## BaGd2CuO5 (Pnma)
B3LYP results
electronic dielectric constant: 4.33

## hcp dysprosium
PBE results
incompressibility: 40 GPa
measured: bulk modulus 40.5 GPa (CRC handbook value)

## monoclinic FeTe2O5Br (P2_1/c)
r2SCAN+D3 results
remark: in its own antiferromagnetic order
net magnetic moment μ: 0.0 Bohr magnetons per atom

## tetragonal lanthanum tetraboride (LaB4) (P4/mbm)
r2SCAN results
a-axis length: 7.321 Å
c-axis length: 4.187 Å
measured: a = 7.324, c = 4.181 Å

## FeAl2O4 (Fd-3m)
BLYP results
volume: 10 Å³ per atom
measured: volume 9.69 Å³/atom (diffraction)

## rhombohedral Sb2Te3 (R-3m)
PBE results
elastic modulus C33: 10.8 GPa
elastic modulus C44: 9.0 GPa
elastic modulus C66: 23.4 GPa

## alpha-sodium thioantimonate
vdW-DF3-opt2 results
a-axis length: 7.087 Å
c-axis length: 7.238 Å
measured: a = 7.145, c = 7.277 Å (tetragonal)

## rhombohedral Fe3Y (R-3m)
r2SCAN results
net magnetic moment μ: 1.6 Bohr magnetons per atom
measured: saturation moment per atom 1.33 μB (2 K, SQUID magnetometry)